First-principles data

When Zn2Cd2SSeTe2 [P-4] (2 + 2 superlattice) is calculated with PBEsol, the effective mass of electrons is 0.08 m₀.

We ran r2SCAN on monoclinic Sn3Pb3Se2Te4 [Pm] (remark: doubtful: the gap is so narrow that the bands may be inverted) and found that its effective mass of electrons is 0.15 m₀.

When monoclinic Mg2Cd2Hg2S4TeSe [Cm] (2/2 superlattice) is calculated with HSE06, the effective mass of electrons is 0.16 m₀.

When orthorhombic ordered InBr0.5Cl0.5 [Pmmm] (3/3 superlattice) is calculated with PBEsol (remark: doubtful), the effective mass of electrons is 0.25 m₀.

We ran PBEsol on BaSrC4 [Cm] (1 + 1 superlattice) and found that its effective mass of electrons is 0.56 m₀.

When hexagonal ZnS is calculated with PBEsol, the effective mass of electrons is 0.17 m₀. Experiment gives ZnS (P63mc) an electron mass of 0.28 m_e (experimental value quoted from Madelung's 1992 compilation).

We ran MGGAC on monoclinic B4SbAsP2 [Pm] (2/2 superlattice) and found that its effective mass of electrons is 0.31 m₀.

We ran PBEsol+D3 on orthorhombic InS [Pnnm] (remark: doubtful: it relaxed to a cell whose proportions differ from the given one's by over 8%) and found that its effective mass of electrons is 0.22 m₀. In experiments on it, the electron mass is 0.4 m_e (orthorhombic).

We ran rev-vdW-DF2 on monoclinic Al2SeSBrCl [Pm] (2/2 superlattice) and found that its effective mass of electrons is 0.31 m₀.

We ran r2SCAN on orthorhombic RbGaS2 [Ama2] and found that its effective mass of electrons is 0.36 m₀.

We ran HSE06 on tetragonal RbKBa2P2 [P-4m2] (1/1 superlattice) and found that its effective mass of electrons is 0.26 m₀.

We ran PBEsol on cubic PtGeSe [P213] (remark: doubtful: two programs disagree under PBEsol) and found that its effective mass of electrons is 0.26 m₀.

We ran r2SCAN on orthorhombic Pb2CdSe3 [Immm] (remark: doubtful) and found that its effective mass of electrons is 0.17 m₀.

When rhombohedral NbSeSH [R3m] (1/1 superlattice) is calculated with SCAN+rVV10, the effective mass of electrons is 0.69 m₀.

When orthorhombic KRbBr2F2 [Cmmm] (1/1 superlattice) is calculated with PBEsol, the effective mass of electrons is 1.05 m₀.

When orthorhombic ordered InSe0.5S0.5 [Pmn21] (2/2 superlattice) is calculated with PBEsol (remark: doubtful: it relaxed to a cell whose proportions differ from the given one's by over 8%), the effective mass of electrons is 0.18 m₀.

We ran rVV10 on ZnCN2 [R-3m] and found that its effective mass of electrons is 0.63 m₀.

When tetragonal Zn4S2TeSe [I-4] (1/1 superlattice) is calculated with SCAN+rVV10, the effective mass of electrons is 0.14 m₀.

We ran r2SCAN on NaLiSc2S4 [P3m1] (3 + 3 superlattice) (remark: doubtful: the result may have an error that comes from the set-up or the analysis) and found that its effective mass of electrons is 1.00 m₀.

We ran r2SCAN on monoclinic ordered Hg0.5Cd0.5S [Cm] and found that its effective mass of electrons is 0.07 m₀.

When tetragonal MgGeSb2 [I-42d] is calculated with PBEsol (remark: doubtful: the gap is so narrow that the bands may be inverted), the effective mass of electrons is 0.04 m₀.

When tetragonal In4P2AsSb [I-4] is calculated with r2SCAN, the effective mass of electrons is 0.03 m₀.

We ran PBEsol on CaZnP [C2/m] (remark: doubtful) and found that its effective mass of electrons is 0.43 m₀.

We ran optPBE-vdW on CaMgGeSiN4 [P1] (2 + 2 superlattice) and found that its effective mass of electrons is 0.31 m₀.